Computed values

## GaAl2As3 (space group I-4m2, No. 119)
DFT (PBEsol) results
remark: without LO-TO splitting
highest-frequency Γ mode without LO–TO splitting: 383 1/cm

## B1 NaF, -3% uniaxial strain along [110]
DFT (PBEsol) results
remark: without LO-TO splitting
highest-frequency Γ mode without LO–TO splitting: 269 1/cm
expt.: unstrained NaF (Fm-3m): highest zone-centre phonon = 250.5 cm⁻¹

## W2BSi (space group P-6m2, No. 187)
r2SCAN meta-GGA results
remark: without LO-TO splitting
highest-frequency Γ mode without LO–TO splitting: 689 1/cm

## TaSiC2 (space group R-3m, No. 166)
DFT (PBEsol) results
remark: without LO-TO splitting
highest-frequency Γ mode without LO–TO splitting: 745 1/cm